Task: estimate the r²SCAN+rVV10 result for Ta2Ni3Ir (R-3m) (remark: doubtful: the average over energy may be far from the value at the Fermi level itself, and can even change the other way).
Answer: density of states within about 0.2 eV of the Fermi level 1.019 states/eV per atom

Q: What does DFT (LDA) give for AlB2-type ScB2 (P6/mmm)?
A: The volume is 9.6 Å³ per atom.
As measured, ScB2 (P6/mmm) has a volume of 10.08 Å³/atom (diffraction).

Task: estimate the DFT-PBEsol result for Ni2AgCuIn2 (P3m1).
Answer: density of states within about 0.2 eV of the Fermi level 0.472 states/eV per atom

Q: What does PBEsol+D3 give for SrMg2AsP (P-3m1) (2 + 2 superlattice)?
A: The mean electron mass is 0.37 electron masses.

Task: estimate the DFT-HSE06 result for Ba4SiGeS4Se4 (Pm) (-0.75% uniaxial strain along [010]).
Answer: theoretical band gap 3.16 eV

Task: estimate the SevenNet-l3i5 (machine-learned potential) result for HfTi3Ru2Pt2Sb4 (C2).
Answer: volume 20.3 Å³ per atom

Task: estimate the DFT-r2SCAN result for Ba5Se4Te (I4/m).
Answer: density 4.915 g/cm³, mean distance to the nearest neighbour 3.299 Å, lattice constant a 10.64 Å, lattice constant c 6.747 Å and mean distance from the Ba site to its 6 nearest neighbours 3.368 Å

Task: estimate the DFT-PBEsol result for CsScCdBr6 (P312) (remark: without LO-TO splitting).
Answer: top optical phonon 253 cm⁻¹